L12 PtFe3 (space group Pm-3m) by MACE-MPA-0 (machine-learned potential) → shear modulus (Hill average) 47.99 GPa, Young's modulus (Hill average) 131.4 GPa, elastic constant C11 191.5 GPa, elastic constant C12 155.9 GPa, elastic constant C44 90.75 GPa, Poisson's ratio (Hill average) 0.369
CsCl-type RuZr, external pressure of 10 GPa by revPBE → calculated band gap 0.0 eV
tetragonal CrW₃O₁₂ (space group P4) by DFT (PBEsol) → volume 13 Å³/atom
CaPd5 (space group P6/mmm) by DFT (PBEsol) → volume 17 Å³/atom; vs experiment: volume = 16.15 Å³/atom (diffraction)
ferroelectric LiTaO3 (space group R3c), +1% uniaxial strain along [11-20], other dimensions held by DFT (PBEsol) → mean distance to the nearest neighbour 1.949 Å, shortest distance from O to its first shell of neighbours 1.922 Å, longest distance from O to its first shell of neighbours 2.302 Å
cubic ordered Sn₀.₁₂₅Si₀.₈₇₅ (space group P4̄3m), (001)-plane biaxial strain: +1% by PBE0 → calculated band gap 1.5 eV
metacinnabar (mercury sulfide) by DFT-LDA → mean distance to the nearest neighbour 2.522 Å, lattice constant a 5.824 Å, mean distance from the S site to its 4 nearest neighbours 2.522 Å; vs experiment: a = 5.852 Å (β)
trigonal ordered GaP₀.₅As₀.₅ (space group P3m1) by HSE06 hybrid DFT → calculated smallest direct gap 2.009 eV; vs experiment: GaP0.5As0.5 (alloy, F-43m): smallest direct gap = 2.04 eV (polycrystal, 1e+17 carriers per cm³, 300 K, electroreflectance)